First-principles data

[WC] Ga2GeTe(110) slab in I-42d, #122, 12.6 Å thick film (remark: doubtful: it includes the strain energy of another functional's geometry): E_surf = 0.59 J/m²
[r²SCAN] Ca8PN4 in F-43m, #216, carbon-on-nitrogen substitution (C_N), 25% C doping (remark: doubtful: the average over energy may be far from the value at the Fermi level itself, and can even change the other way): average DOS within approximately ±0.4 eV of the Fermi level = 0.560 states/eV per atom
[vdW-DF] VMoC in P3m1 (remark: doubtful: it includes the strain energy of another functional's geometry): formation energy per atom = -0.35 eV atom⁻¹
[HISS] chalcopyrite AgGaS2 in I-42d, Fe substituting for Ga, 1 in 8: computed largest spacing between adjacent energy levels near the Fermi level = 2.293 eV, computed gap between the highest occupied and lowest unoccupied levels = 2.293 eV, net μ_spin per cell = 5 Bohr magnetons, highest spin magnetic moment among all atomic sites = 3.966 Bohr magnetons; vs expt.: undoped AgGaS2 (I-42d): band gap = 2.73 eV
[HSE] SrBiO3 (strontium bismuth oxide) in R-3, #148, (11-20) surface, 6.1 Å thick film: computed energy band gap = 2.24 eV
[r²SCAN] LiLa2FeO6 (lithium lanthanum iron oxide) in R-3, #148, titanium-on-lithium substitution (Ti_Li), 1 out of 4 (remark: not the ground state): lattice constant a = 5.518 Å, lattice constant c = 13.25 Å, avg. dopant–NN distance (6 neighbors) = 1.937 Å, per-atom volume change ΔV/V_0 = 3.877 %
[PET-OMAD-S (machine-learned potential)] Hf-Ir-Au-Al compound Hf3IrAu2Al3 in P-62m, #189: formation energy per atom = -0.74 eV atom⁻¹
[GGA-PBEsol] Cu2InAlS2Se2 in C2, neutral Al vacancy, 32-atom cell (remark: doubtful: the moment doesn't fit the electron count, so bands are partly filled on this k-mesh): computed largest spacing between adjacent energy levels near the Fermi level = 0.511 eV, computed gap between the highest occupied and lowest unoccupied levels = 0.000 eV
[PET-MAD-S 1.6 (machine-learned potential)] CuIrIn4 in P4/mmm: θ_D from elastic constants = 209.2 K
[r²SCAN+rVV10] SrNi6P2 in P4/mmm, neutral Ni-on-P antisite, 36-atom cell (remark: doubtful): net μ_spin per cell = 8.003 Bohr magnetons
[GGA-PBEsol] Ca2MgTeS2 in Immm (remark: doubtful: the cell and its end members may not have kept one structure): mixing energy relative to Ca2MgS3 and Ca2MgTe3 in the Immm structure = 59.45 meV/atom
[vdW-DF-cx] Hf4ZrS4Se6, antimony-on-selenium substitution (Sb_Se) (site 4 of 6) in a sheet, 8.33% Sb doping (remark: doubtful): net μ_spin per cell = 0.327 Bohr magnetons, highest spin magnetic moment among all atomic sites = 0.053 Bohr magnetons
[HSE12s] WTiSi2C4 in P3m1, (11-20) surface, 4.7 Å film (remark: doubtful: it includes the strain energy of another functional's geometry): E_surf = 2.30 J/m²
[GGA-PBEsol] Zr2N2Se(10-11) slab in P63/mmc, #194, 6.1 Å thick film: E_surf = 1.60 J/m²
[optB86b-vdW] V-Ir-Rh compound VIrRh2 in P4/mmm, #123: average DOS within approximately ±0.4 eV of the Fermi level = 0.726 states/eV per atom
[r²SCAN] Fe-Pt-Pd-Ni compound Fe4Pt2Pd2Ni in C2/m, #12, (100) surface, 5.4 Å thick film: average nearest-neighbor distance ⟨d_NN⟩ = 2.500 Å, slab thickness d between the centres of the outermost atoms = 4.179 Å, shortest interatomic distance = 2.476 Å